Computed values

* Sc3InO [Pm-3m, no. 221], +1.5% uniaxial strain along [111]: SevenNet-0 (machine-learned potential) volume 17.7 Å³ per atom
* TaRuFe2 [P4/mmm, no. 123]: MS1 volume 13.2 Å³ per atom
* K3AlF6 [R-3, no. 148]: PBEsol+D3(BJ) volume 14.9 Å³ per atom
* Ag6Si [R-3m]: HSEsol volume 16.5 Å³ per atom
* LaPdCuZn [R3m, no. 160]: HISS+SOC volume 20.5 Å³ per atom
* face-centered cubic Au: MS1 volume 16.9 Å³ per atom [measured: volume 16.88 Å³/atom (293 K, diffraction)]
* β-MoSi2 [P6222, no. 180], +3% uniaxial strain along [0001]: SevenNet-0 (machine-learned potential) volume 13.6 Å³ per atom [measured: unstrained MoSi2 (I4/mmm): volume 13.42 Å³/atom (diffraction)]
* CdGeTeO6 [P312, no. 149]: SevenNet-l3i5 (machine-learned potential) volume 12.6 Å³ per atom
* TaCo2B [P21/c, no. 14]: DFT-HSE06 volume 10.4 Å³ per atom
* Ti4MoGeSi2 [Imm2, no. 44], -2.4% biaxial strain in the (001) plane: DFT-r2SCAN volume 14.7 Å³ per atom
* Gd2S3-type Y2O3, at 5 GPa: CHGNet 0.3.0 (machine-learned potential) volume 12.7 Å³ per atom [measured: Y2O3 (Ia-3) at ambient pressure: volume 14.91 Å³/atom (diffraction)]
* PbCdSnTe3 [P3m1, no. 156]: PET-OMAD-S (machine-learned potential) volume 30.3 Å³ per atom
* Sc5RhPt4 [P4/mmm, no. 123]: PET-OMAD-S (machine-learned potential) volume 17.1 Å³ per atom
* Co2PtNiN [P4/mmm, no. 123], at 10 GPa: DFT-PBEsol volume 10.2 Å³ per atom
* Sc3Pt4Zn2 [C2/m, no. 12]: vdW-DF volume 18.1 Å³ per atom
* CdBr2 [I-42d]: DFT-r2SCAN volume 35.0 Å³ per atom